GaAl2N2P (11-20) (P3m1), 10.0 Å thick film | DFT-HSE06 | calculated minimum direct energy gap: 1.099 eV
HfTiGe2Se8 (I-4) | TASK | electronic density of states near the Fermi level (within about 0.4 eV): 0.210 states/eV per atom
Sn3Ge2Si (100) (I-4m2), 8.6-Å-thick slab passivated with hydrogen | DFT-r2SCAN | electron affinity χ: 3.53 eV
YNiSiN (100) (P4/nmm), 3.6 Å thick film | mBEEF | E_vac − EF: 3.62 eV
Cs2Li2ThSe4 (C2/m), neutral Vac_Li, 27-site supercell | TM | total magnetic moment per cell: 0.988 μB | max. atomic spin moment ms: 0.136 μB
MgRh2Ni (100) (I-4m2), 7.5 Å thick film | DFT-r2SCAN | electronic density of states near the Fermi level (within about 0.2 eV): 1.170 states/eV per atom
Ga2NAs (11-20) (R3m), 7.2 Å thick film | PET-OMAD-S (machine-learned potential) | surface energy: 0.28 J/m2
MgLa2Sn9 (P4/mmm) | DFT-r2SCAN | unit-cell edge length a: 4.775 Å | lattice constant c: 14.18 Å
V2IrTe6 (010) (C2/m), 7.9 Å thick film | DFT-r2SCAN (remark: doubtful) | surface energy: 0.73 J/m2
Sr2Au4CuSi3 (P-4m2), neutral Vac_Au (site 2 of 3), relative to the pure elements, supercell of 30 atoms | DFT-PBEsol | formation energy E_f: 1.35 eV
PtNiZn3 (C2/c) | MACE-MPA-0 (machine-learned potential) | atomic volume: 13.6 Å³ per atom
TaMo (C2/m), (100) surface, 4.0 Å film | r2SCAN+SOC | calculated band-gap energy: 0.00 eV
In4GaAs5 (I-4) | MACE-MPA-0 (machine-learned potential) (remark: without LO-TO splitting) | highest optical phonon frequency at Γ: 229 1/cm [experiment: In0.8Ga0.2As (alloy, F-43m): highest zone-centre phonon 250 cm⁻¹ (far-infrared reflectivity)]
Zr4Zn3Al (110) (P4/mmm), 8.6 Å thick film | r2SCAN+SOC | E_vac − EF: 3.84 eV
Mg3HfCo8 (P3m1), neutral Mg_Co (site 4 of 4), relative to the pure elements, supercell of 36 atoms | AM05 (remark: doubtful: it includes the strain energy of another functional's geometry) | formation energy E_f: 1.26 eV
rutile germanium dioxide (P42/mnm), Au_Ge, 1 out of 8 | r2SCAN+rVV10 | energy of substitution: 7.15 eV
hexagonal diamond Si (P63/mmc), (10-11) surface, 7.3 Å film, hydrogen-capped | HSE12s | electron affinity χ: 3.47 eV
Sc3MoN4 (P2/c), neutral Vac_Sc (site 2 of 3), relative to the pure elements, supercell of 32 atoms | TM (remark: doubtful: it includes the strain energy of another functional's geometry) | formation energy E_f: 5.45 eV
PtNb2S4Se2 (C2/m), nanosheet, number of layers: 2 | HSE06+D3(BJ) | E_vac − EF: 5.42 eV
Nb2CSTe (P3m1), nanosheet, number of layers: 3 | DFT (LDA) (remark: doubtful) | E_vac − EF: 6.02 eV
Sr4BiBr5 (100) (C2/m), 9.2 Å thick film | DFT (LDA) | VBM depth below vacuum: 3.77 eV
Ca2Pt3AlSi4 (C222), Ir substituting for Pt (4-fold site), 1 in 9 | DFT-PBEsol | energy of substitution: 0.53 eV
chalcopyrite cadmium tin arsenide, Ga_Sn, 1 out of 8 | DFT-r2SCAN | unit-cell edge length a: 6.093 Å | lattice constant c: 12.04 Å | average bond length at the dopant site (4 nearest neighbors): 2.472 Å | relative change in volume per atom: -1.684 %
Y2Zr2N3 (P-1), neutral Vac_N (next to 3 Y and 3 Zr), relative to the pure elements, supercell of 35 atoms | DFT-PBEsol | formation energy E_f: 4.43 eV
Ca2SiTe3Se (Amm2) | mBEEF | formation enthalpy: -0.94 eV/atom
InAu7Ge2 (I4/mmm) | DFT-HSE06 | calculated band-gap energy: 0.00 eV
Hf2Ti2Ni4SiGe3 (Cm) | DFT (LDA) (remark: doubtful: it includes the strain energy of another functional's geometry) | formation enthalpy: -0.79 eV/atom
PdGeS3, Fe_Pd in a sheet, 1 out of 4 | DFT-HSE06 (remark: doubtful) | calculated max. energy gap near EF: 1.335 eV | total magnetic moment per cell: 2 μB | max. atomic spin moment ms: 1.992 μB
L12 HfIr3 | DFT-r2SCAN | unit-cell edge length a: 3.942 Å | mass per unit volume: 20.47 g/cm³ | avg. NN distance rNN: 2.787 Å | average distance d_avg from Hf to the 12 nearest atoms: 2.787 Å [experiment: a = 3.935 Å (diffraction)]
MnAu3 (I4/mmm) | DFT-PBEsol | polycrystalline longitudinal sound velocity: 3.525 km s⁻¹ | transverse sound velocity vt of the polycrystalline aggregate: 1.434 km s⁻¹ | Debye characteristic temperature from elastic data: 190.6 K
LaRuNiAs2 (100) (P4/nmm), 4.2 Å thick film | BEEF-vdW | calculated band-gap energy: 0.00 eV
ScZrSnC (11-20) (P-6m2), 8.3 Å thick film | DFT-r2SCAN | surface energy: 1.86 J/m2